Calculated properties

stumpflite (PtSb) by r2SCAN+rVV10 => mean absorption of a small sphere in water from 700 to 1350 nm 3.3 μm² per μm³, mean absorption of a small sphere in water from 400 to 700 nm 21.4 μm² per μm³
orthorhombic NaAuSe (Cmcm, #63) by r2SCAN => formation energy -0.72 eV/atom
monoclinic La6B2C3Br3 (P2/m, #10) by r2SCAN => root-mean-square Fermi velocity 3.83 10⁵ m/s, ratio of the middle to the lowest plasma frequency 3.0
LiNb2Se4 (R-3m) by PBEsol with the coupling to phonons => Sommerfeld coefficient γ 14.44 mJ/(mol K²)
YCuSeS (P3m1) by r2SCAN => electron effective mass 0.93 m_e
tetragonal CsAuF2 (P4/mmm, #123) by r2SCAN => volume 24.9 Å³/atom
orthorhombic BiThO3(IO3) (Pbca, #61) by r2SCAN+D4 => lowest optical vibration at Γ 17 cm⁻¹, highest vibration at Γ, with the longitudinal shift 787 cm⁻¹, least principal static permittivity 19.92
monoclinic BaSi6 (C2/m, #12) by r2SCAN+rVV10 => volume 22.1 Å³/atom [measured: BaSi6 (Cmcm): volume 19.84 Å³/atom (293 K, diffraction)]